Simulation summary

Task: estimate the r²SCAN result for V₆PtZn (space group Pm3̄).
Answer: atomic volume 13.5 Å³/atom

Task: estimate the optB88-vdW result for Mg3Zn3GeO8 (space group C2/m) (remark: doubtful: it includes the strain energy of another functional's geometry).
Answer: enthalpy of formation -2.23 eV/atom

Task: estimate the BEEF-vdW result for Hf₃O (space group R3̄c).
Answer: atomic volume 17.4 Å³/atom

Task: estimate the r2SCAN+rVV10 result for Cd₂ZnS₂Te (space group I4̄m2).
Answer: enthalpy of formation -0.72 eV/atom

Task: estimate the GGA-PBEsol result for CrB₂ (space group R3̄m).
Answer: enthalpy of formation -0.46 eV/atom
Measurements on CrB2 (hexagonal, P6/mmm) find a formation enthalpy of -125.5 kJ/mol (298 K).

Q: What does N12 give for TiCuB (space group Cmcm)?
A: The enthalpy of formation is -0.69 eV/atom.

Q: What does r²SCAN give for PdZn₃ (space group P6₃/mmc)?
A: The atomic volume is 13.9 Å³/atom.

Q: What does GGA-PBEsol give for MgY₃Ga₂ (space group P4/mmm)?
A: The mean density of states in a window of roughly ±0.4 eV centred on EF is 0.671 states/eV per atom.

Q: What does r2SCAN+rVV10 give for Sn₂WMoS₈ (space group P3m1)?
A: The atomic volume is 20.3 Å³/atom.

Q: What does DD-r2SCANH give for Al3P2As (space group Imm2) (-1.6% biaxial strain in the (001) plane)?
A: The calculated energy gap is 2.21 eV.

Q: What does r²SCAN give for La₃Y₃InGa₂Ge₃ (space group C2) (-1.5% (001) biaxial strain)?
A: The a-axis lattice constant is 9.273 Å, the lattice parameter b is 11.12 Å, the c-axis length is 6.148 Å, the density is 6.223 g/cm^3, the average nearest-neighbour interatomic distance is 2.853 Å and the min. Ge–1NN distance is 2.605 Å.

Q: What does HSE06 give for Y3AgAl5 (space group P-62m) (remark: doubtful: it includes the strain energy of another functional's geometry)?
A: The enthalpy of formation is -0.57 eV/atom.

Task: estimate the GGA-PBEsol result for KInP₂S₆ (space group Imm2).
Answer: mean clamped-ion dielectric constant 6.066 and orientationally averaged refractive index in the long-wavelength limit 2.463

Task: estimate the HSE06 result for ZrVSn (space group P4/nmm) (remark: doubtful: it includes the strain energy of another functional's geometry).
Answer: enthalpy of formation -0.40 eV/atom

Q: What does LDA give for AuAg₄In (space group P3m1)?
A: The calculated energy gap is 0.00 eV.

Task: estimate the GGA-PBEsol result for Ca₃SeC₃ (space group P6̄m2) (-2.25% uniaxial deformation along [0001]) (remark: without LO-TO splitting).
Answer: highest optical phonon frequency at Γ 1736 cm-1

Q: What does revPBE0 give for NaLiSe (space group P4/nmm)?
A: The calculated min. direct gap is 4.272 eV.

Q: What does rev-vdW-DF2 give for YAl₂Ge₂ (space group P3̄m1)?
A: The atomic volume is 21.1 Å³/atom.
Experimentally, YAl2Ge2 (P-3m1) has a volume of 20.52 Å³/atom (diffraction).

Task: estimate the SevenNet-l3i5 (machine-learned potential) result for ScAu₂Si₂ (space group I4/mmm).
Answer: atomic volume 18.1 Å³/atom

Q: What does rev-vdW-DF2 give for ottemannite Sn2S3 (space group Pnma)?
A: The calculated min. direct gap is 0.711 eV.

Task: estimate the HISS result for CaZr₂SeO₈ (space group Cmmm) (remark: without LO-TO splitting).
Answer: highest optical phonon frequency at Γ 856 cm-1

Q: What does MEAM (force field) give for AlN (under +0.75% shear between [0001] and [11̄00])?
A: The elastic strain energy is 0.127 meV atom⁻¹ and the shear stress component is 0.519 GPa.

Q: What does GGA-PBEsol give for RbZnP (space group P6₃/mmc)?
A: The CBM effective mass is 0.14 m₀.

Q: What does DD-r2SCANH+SOC give for MgLa2SiO6 (space group I4/m)?
A: The calculated min. direct gap is 5.940 eV.